{"formula": "Ge2SbAsTe5", "sg": "P3m1", "xc": "HSE06 hybrid DFT", "calculated band gap [eV]": 0.38}
{"formula": "NaCa2SnH", "sg": "P4/mmm", "xc": "r2SCAN+rVV10", "calculated band gap [eV]": 0.00}
{"formula": "hexagonal MnFeP", "sg": "P-62m", "xc": "r2SCAN meta-GGA", "calculated band gap [eV]": 0.00}
{"formula": "AcNaFr2Cl6", "sg": "R-3, rhombohedral", "xc": "HSE06 hybrid DFT", "calculated band gap [eV]": 6.21}
{"formula": "In2PdMg3Ho3", "sg": "P-62m, hexagonal", "xc": "r2SCAN meta-GGA", "remark": "4f levels left out", "calculated band gap [eV]": 0.00}
{"formula": "Be2MgP2", "sg": "P-3m1, trigonal", "xc": "HSE06 hybrid DFT", "calculated band gap [eV]": 1.30}
{"formula": "TaLaRa2O6", "sg": "C2/m, monoclinic", "xc": "HSE06 hybrid DFT", "calculated band gap [eV]": 5.01}
{"formula": "CuFeSiO4", "sg": "I-4", "xc": "r2SCAN+rVV10", "calculated band gap [eV]": 0.76}
{"formula": "ScTmF6", "sg": "P-6, hexagonal", "xc": "HSE06 hybrid DFT", "remark": "4f levels left out", "calculated band gap [eV]": 8.93}
{"formula": "Ba4Hg5O8I2", "sg": "C2/m", "xc": "HSE06 hybrid DFT", "calculated band gap [eV]": 2.87}
{"formula": "PbC4F2", "sg": "P-1", "xc": "r2SCAN+rVV10", "calculated band gap [eV]": 0.00}
{"formula": "Ga4CaSrH4", "sg": "P-3m1, trigonal", "xc": "r2SCAN meta-GGA", "calculated band gap [eV]": 0.00}
{"formula": "MgBeO2", "sg": "Pna21", "xc": "HSE06 hybrid DFT", "calculated band gap [eV]": 6.55}
{"formula": "LuLiO2", "sg": "Fd-3m, cubic", "xc": "HSE06 hybrid DFT", "calculated band gap [eV]": 5.82}
{"formula": "AlBe3CuSe5", "sg": "P1, triclinic", "xc": "r2SCANh", "calculated band gap [eV]": 3.04}
{"formula": "TlAuS3", "sg": "C2/c", "xc": "HSE06 hybrid DFT", "calculated band gap [eV]": 2.05}
{"formula": "AlFe5VTi3", "sg": "R-3m, rhombohedral", "xc": "HSE06 hybrid DFT", "calculated band gap [eV]": 0.00}
{"formula": "lead hydroxide", "sg": "Cmc21, orthorhombic", "xc": "r2SCAN+rVV10", "calculated band gap [eV]": 3.36}
{"formula": "lutetium tantalate", "sg": "P21, monoclinic", "xc": "HSE06 hybrid DFT", "calculated band gap [eV]": 4.85}
{"formula": "K2Ti2O5", "sg": "Fddd", "xc": "r2SCAN+U", "calculated band gap [eV]": 3.74}
{"formula": "CaNaAs", "sg": "F-43m, cubic", "xc": "an optimally tuned hybrid with spin-orbit coupling", "calculated band gap [eV]": 2.93}
{"formula": "GaLi2NaP2", "sg": "P-4m2, tetragonal", "xc": "HSE06 hybrid DFT", "calculated band gap [eV]": 1.61}
{"formula": "BiMgK", "sg": "P4/nmm, tetragonal", "xc": "HSE06 with spin-orbit coupling", "calculated band gap [eV]": 0.44, "experimental value": "band gap 0.02 eV (single crystal, 5.2 K, scanning tunnelling spectroscopy)"}
{"formula": "lithium magnesium borate", "sg": "C2/c, monoclinic", "xc": "r2SCAN meta-GGA", "calculated band gap [eV]": 5.64}
{"formula": "CsAg2Sb", "sg": "I41/amd", "xc": "HSE06 hybrid DFT", "calculated band gap [eV]": 1.39}
{"formula": "cesium hexafluorophosphate", "sg": "Fm-3m, cubic", "xc": "HSE06 hybrid DFT", "calculated band gap [eV]": 9.26}
{"formula": "PuCm2O5", "sg": "R-3m, rhombohedral", "xc": "HSE06 hybrid DFT", "calculated band gap [eV]": 3.02}
{"formula": "Mn4Zn3CaO12", "sg": "Im-3, cubic", "xc": "DFT (PBE)", "calculated band gap [eV]": 0.55}
{"formula": "Rb2SbBrCl4", "sg": "P1, triclinic", "xc": "HSE06 hybrid DFT", "calculated band gap [eV]": 4.16}
{"formula": "LaCaAs", "sg": "P4/nmm, tetragonal", "xc": "HSE06 hybrid DFT", "calculated band gap [eV]": 0.00}
{"formula": "In5AgTe8", "sg": "P-42m, tetragonal", "xc": "HSE06 hybrid DFT", "calculated band gap [eV]": 1.10, "experimental value": "band gap 1.11 eV (optical)"}
{"formula": "CuYBaTeSe2", "sg": "Cmcm, orthorhombic", "xc": "HSE06 hybrid DFT", "calculated band gap [eV]": 1.46}